## Y4Ga2O9 in P21/c, No. 14
HSE06 results
net magnetization: 0.0 μB/atom

## Ni2PtB in Cmcm
r2SCAN results
K_0: 245 GPa

## ordered Mg0.25Zn0.75Te in I-42m, No. 121
the study of doping limits (r2SCAN+rVV10, against HSE06's band edges) results
n-type Fermi-level limit below E_C: 0.45 eV
E_pin(p-type) − E_VBM: -0.25 eV
minimum of the electron and hole doping limits: -0.25 eV

## MoAs2O6 in Aea2, No. 41
HSE06 results
theoretical band-gap energy: 2.5 eV

## hexagonal TaSi2
r2SCAN results
net magnetization: 0.0 μB/atom

## Al2GeTe in I-42d, No. 122, Cd replacing Al (Cd(Al))
r2SCAN, against HSE06's band edges results
energy of the defect's acceptor level (E_VBM = 0): 0.51 eV
deepest defect transition level, from the nearer of the VBM and CBM: 0.51 eV

## Bi3ScS6 in R-3, No. 148
r2SCAN+rVV10 results
energy separation to the next conduction band at the CBM: 0.52 eV
minimum splitting between the top two valence bands near the VBM: 0.00 eV
minimum eigenvalue of the hole effective-mass tensor: 1.30 mₑ
hole effective mass in the heaviest direction: 1.41 mₑ
absolute VBM offset between spin channels: 0.00 eV
energy separation to the next band at the valence band maximum: 0.15 eV

## KPt2Se3 in P-3m1
r2SCAN results
volume per atom: 26 A^3/atom

## CuCd2InS4 in Pmn21, No. 31
r2SCAN results
minimum swap energy ΔE_swap over pairs of unlike atoms: 0.24 eV

## zinc blende AlP
HSE06 results
theoretical minimum vertical gap between the valence and conduction bands: 4.21 eV
experiment: smallest direct gap 3.6 eV (298 K, at zone centre)

## V6PdGa in Pm-3, No. 200
r2SCAN results
K_0: 157 GPa

## Na5TbMo4O16 in I41/a, No. 88
r2SCAN results
remark: 4f moments left out
negative of the relaxation volume of the lowest-energy Na vacancy: -5.8 Å3
M_tot(cell with one Na atom removed) − M_tot(pristine cell): 1 μB

## NiIrP in F-43m
r2SCAN results
theoretical band-gap energy: 0.0 eV

## Cu2TcCl6 in R-3, No. 148
r2SCAN+rVV10 results
volume per atom: 21 A^3/atom

## La2InTe in Cmcm, No. 63, neutral missing In atom (v(In))
r2SCAN+rVV10 results
vacancy-induced Δμ_tot: 0.00 μB

## alpha-Cu2V2O7
r2SCAN results
highest magnetic moment on any atom: 0.65 μB
magnetic polarization J: 0.00 T
energy of the lowest non-ferromagnetic order relative to the ferromagnetic state: -10 meV per magnetic atom
experiment: ordered moment 0.93 μB (for Cu, neutron diffraction)

## Zn3In2Se6 in R3, No. 146
HSE06 results
theoretical band-gap energy: 1.9 eV

## Ag3AsS4 in I-42m, No. 121
the study of doping limits (r2SCAN, against HSE06's band edges) results
n-type Fermi-level limit below E_C: 0.322 eV
E_pin(p-type) − E_VBM: 0.29 eV

## ordered SrSe0.5S0.5(10-14) slab in R-3m, No. 166
r2SCAN+rVV10 results
specific surface energy: 0.5 J/m^2

## Y5AsS4 in Immm, neutral S vacancy, S-rich
r2SCAN results
formation enthalpy: 4.6 eV

## Nb4WSe10 in Cmcm
r2SCAN+rVV10 results
K_0: 46 GPa

## Mn3As in Cmcm
r2SCAN results
ΔE_f: -0.1 eV atom⁻¹

## Ba2Bi2O5 in P21/c, (100) surface
band alignment in G0W0 (on r2SCAN's bands) results
G₀W₀ ionization energy (IE) of the lowest-energy facet: 5.79 eV
G0W0 electron affinity: 2.58 eV

## Ti2CrRh in P4/mmm, (102) surface
r2SCAN results
work function φ: 4.4 eV

## NiIn12V3O28 in Imm2, No. 44
HSE06 results
theoretical band-gap energy: 1.2 eV

## Li10Zn4O9(1 0 0) slab in P42/nmc, No. 137
r2SCAN results
specific surface energy: 1.0 J/m^2

## YBiTe3 in R3m, No. 160
r2SCAN+D4 results
density ρ: 6.48 g cm⁻³
decomposition energy ΔE_d (compound minus competing phases): 27 meV atom⁻¹
experiment: YBiTe3 (Bi2Te2S type, R-3m): density 6.7 g/cm³ (X-ray density)

## Cu2GeTe3 in Imm2, No. 44
LDA results
K_0: 64 GPa

## CaPbTi2O6 in Amm2
r2SCAN results
net magnetization: 0.0 μB/atom

## NiOsSb4(2 0 1) slab in C2/m, No. 12, nonmagnetic calculation
r2SCAN+rVV10 results
specific surface energy: 1.1 J/m^2

## V2GaC MAX phase, O interstitial (O(i))
revTPSS results
binding energy for single-O insertion: 1.66 eV
relaxation volume Ω_rel of an interstitial oxygen atom: 7.1 Å3
difference in total cell magnetic moment (with minus without one interstitial O atom): 0.00 μB

## PtBrCl in R-3m, (11-20) surface
r2SCAN+rVV10 results
specific surface energy: 0.2 J/m^2